First-principles data

GFN1-xTB (tight binding) run on InGaN2 in Pmc21, +0.75% uniaxial strain along [010] finished: volume = 14.9 Å³/atom
PBEsol run on T′-PdLa₂O₄ finished: volume = 14.4 Å³/atom [expt.: volume = 14.82 Å³/atom (diffraction)]
PBE run on TaLuO₄ in Cmmm finished: volume = 12.8 Å³/atom [expt.: TaLuO4 (P2/c): volume = 11.92 Å³/atom (diffraction)]
PBEsol run on GeHfO₃ in Amm2 finished: volume = 13.8 Å³/atom
PBE run on VNbWSi₆ in P2, uniaxial strain ∥ [001]: -2.4% finished: volume = 13.5 Å³/atom
PBE run on Ti₂N₂S in Cmc2₁ finished: volume = 18.4 Å³/atom
vdW-DF-C09 run on GaInAsSb in Cm finished: volume = 29.0 Å³/atom
PET-OMat-S (machine-learned potential) run on Cu₈O₂SeS in F4̄3m, -2% (001) biaxial strain finished: volume = 16.9 Å³/atom